{"compound": "Ga4PN3", "space_group": "P-43m", "method": "DFT (PBE)", "volume per atom [A^3/atom]": 13.8}
{"compound": "Pb₄C₃Ge", "space_group": "Amm2", "system": "-2% biaxial strain in the (010) plane", "method": "PET-MAD-S 1.6 (machine-learned potential)", "volume per atom [A^3/atom]": 21.5}
{"compound": "LuYO₃", "space_group": "P3m1", "method": "DFT (PBE)", "volume per atom [A^3/atom]": 13.4}
{"compound": "ZrSiCSn", "space_group": "Pmm2", "method": "DFT (PBE)", "volume per atom [A^3/atom]": 18.8}
{"compound": "MoVN₂", "space_group": "P4/mmm", "system": "at 3 GPa", "method": "DFT-LDA", "volume per atom [A^3/atom]": 9.0}
{"compound": "LaNdCrO4", "space_group": "I4mm", "method": "SevenNet-0 (machine-learned potential)", "volume per atom [A^3/atom]": 14.7}
{"compound": "Ti2SnMoS8", "space_group": "P3m1", "method": "PBE+D3(BJ)", "volume per atom [A^3/atom]": 18.8}
{"compound": "Ir11Ni", "space_group": "P-6m2", "method": "GFN1-xTB (tight binding)", "volume per atom [A^3/atom]": 15.2}
{"compound": "CrNdNa₂Sb₂", "space_group": "C2/m", "method": "DFT (PBE)", "volume per atom [A^3/atom]": 30.3}
{"compound": "AgH2N", "space_group": "P42/ncm", "method": "MACE-MPA-0+D3(BJ) (machine-learned potential)", "volume per atom [A^3/atom]": 9.5}
{"compound": "NiSi2", "space_group": "Fm-3m", "method": "DFT (PBEsol)", "volume per atom [A^3/atom]": 13.0, "expt.": "volume = 13.17 Å³/atom (diffraction)"}
{"compound": "silicon carbide (SiC)", "space_group": "P6₃/mmc", "method": "DFT (PBE)", "volume per atom [A^3/atom]": 8.5, "expt.": "SiC (24-layer polytype, R3m): volume = 10.37 Å³/atom (diffraction)"}
{"compound": "MgLi₂Sb", "space_group": "P4/mmm", "method": "DFT (r2SCAN)", "volume per atom [A^3/atom]": 19.5}
{"compound": "ordered MnGa₀.₅Al₀.₅Ge", "space_group": "P4mm", "system": "-2.4% biaxial strain in the (110) plane", "method": "DFT (PBEsol)", "volume per atom [A^3/atom]": 14.1}
{"compound": "MoNbS₄", "space_group": "P6̄m2", "system": "-0.5% uniaxial strain along [1-100]", "method": "PBE+D3(BJ)", "volume per atom [A^3/atom]": 17.9}
{"compound": "Ge₂CO₂", "space_group": "I4̄m2", "system": "-1.6% biaxial strain in the (001) plane", "method": "DFT-LDA", "volume per atom [A^3/atom]": 11.3}
{"compound": "t-zirconia", "system": "+1.2% biaxial strain in the (001) plane", "method": "CHGNet 0.3.0 (machine-learned potential)", "volume per atom [A^3/atom]": 11.9, "expt.": "unstrained ZrO2 (P42/nmc): volume = 11.13 Å³/atom (diffraction)"}
{"compound": "TaCo2Al", "space_group": "P4/mmm", "method": "DFT (PBEsol)", "volume per atom [A^3/atom]": 12.5}
{"compound": "Co₆MgGe₆", "space_group": "P6/mmm", "method": "DFT (r2SCAN)", "volume per atom [A^3/atom]": 12.8, "expt.": "volume = 13.27 Å³/atom (diffraction)"}
{"compound": "Sc2InGaS6", "space_group": "Cm", "system": "+2% biaxial strain in the (001) plane", "method": "PET-OMat-S (machine-learned potential)", "volume per atom [A^3/atom]": 23.0}
{"compound": "VTi₂ZrSi₄", "space_group": "Pmm2", "method": "DFT-LDA", "volume per atom [A^3/atom]": 14.7}
{"compound": "sodium indate (NaInO₂)", "space_group": "R3̄m", "system": "-1% uniaxial strain along [11-20]", "method": "DFT (PBEsol)", "volume per atom [A^3/atom]": 12.4}
{"compound": "Ta2NS", "space_group": "Amm2", "method": "PET-OMat-S (machine-learned potential)", "volume per atom [A^3/atom]": 14.2}
{"compound": "ordered InP₀.₂₅As₀.₇₅", "space_group": "Amm2", "method": "PET-OMat-S (machine-learned potential)", "volume per atom [A^3/atom]": 28.8}